Simulation summary

At the r2SCAN meta-GGA level, triclinic MoZrO4 (space group P-1) shows a volume of 11.5 Å³ per atom.
According to r2SCAN meta-GGA, orthorhombic V3ZnO8 (space group Iba2) has a volume of 12.3 Å³ per atom. As measured, it has a volume of 12.44 Å³/atom (diffraction).
At the HSE06 hybrid DFT level, tetragonal Zn4Yb8Ba5O21 (space group I4/m) shows a volume of 13.8 Å³ per atom. Measurements on it find a volume of 13.84 Å³/atom (diffraction).
At the r2SCAN+rVV10 level, Li9AgCd2 (space group P-1) shows a volume of 17.8 Å³ per atom.